Simulation summary

Task: estimate the HSE06@PBE result for MgTe (space group Fm-3m) (+2% uniaxial strain along [111], other dimensions held).
Answer: theoretical Eg (direct) 3.020 eV
In experiments on unstrained MgTe (F-43m), the band gap is 3.5 eV (quoted in the Experimental column of Table 1).

Task: estimate the HSE06@PBE result for KNO3 (space group R3m) (+2% uniaxial strain along [1-100]).
Answer: theoretical Eg (direct) 5.091 eV

Task: estimate the PBE+U result for AgTaO3 (space group Cmcm).
Answer: theoretical Eg (direct) 1.895 eV

Q: What does PBE0@PBE give for AlB7N8 (space group Cmm2)?
A: The theoretical Eg (direct) is 6.157 eV.

Task: estimate the DFT-HSE06 result for cubic perovskite strontium titanate (constrained to the CaTiO3 lattice).
Answer: theoretical Eg (direct) 3.767 eV
In experiments on unstrained SrTiO3 (cubic perovskite, Pm-3m), the smallest direct gap is 3.75 eV.

Q: What does HSE06@PBE give for Ga3AsP2O12 (space group C2) (-0.8% biaxial strain in the (001) plane)?
A: The theoretical Eg (direct) is 5.939 eV.

Task: estimate the PBE0 result for Ba1 Bi2 Mg2 (space group P-3m1, no. 164).
Answer: theoretical Eg (direct) 1.643 eV

Q: What does PBE0 give for cubic perovskite calcium stannate (space group Pm-3m, no. 221)?
A: The theoretical Eg (direct) is 5.232 eV.

Task: estimate the r2SCAN+D3(BJ)-ATM result for a freestanding sheet of GaSe (gallium selenide) (uniaxial strain εyy = +1.5%, y in-plane and ⊥ shortest lattice vector).
Answer: theoretical Eg (direct) 2.495 eV

Q: What does DFT-PBE give for γ-silicon nitride (space group Fd-3m, no. 227) ((001) in-plane biaxial strain of -0.5%)?
A: The theoretical Eg (direct) is 3.342 eV.
Measurements on unstrained Si3N4 (c (cubic), Fd-3m) find a band gap of 4.8 eV.

Q: What does r2SCAN0 give for Ge1 O4 Ti1 (space group Cmmm, no. 65) (constrained to the GeSiO4 lattice)?
A: The theoretical Eg (direct) is 4.297 eV.

Q: What does DFT-HSE06 give for cubic perovskite lead zirconate?
A: The theoretical Eg (direct) is 3.488 eV.

Task: estimate the GW (G0W0@PBE) result for Hf1 Pt1 S4 (space group P2/m, no. 10).
Answer: theoretical Eg (direct) 1.587 eV

Task: estimate the DFT-r2SCAN result for As1 C1 K1 O1 (space group R3m, no. 160).
Answer: theoretical Eg (direct) 3.604 eV

Task: estimate the DFT-HSE06 result for Al2 In1 N4 Sc1 (space group P3m1, no. 156).
Answer: theoretical Eg (direct) 2.717 eV

Task: estimate the rev-vdW-DF2 result for Mo2 Se1 Te3 (space group P3m1, no. 156) ((0001) in-plane biaxial strain of +1.2%).
Answer: theoretical Eg (direct) 0.747 eV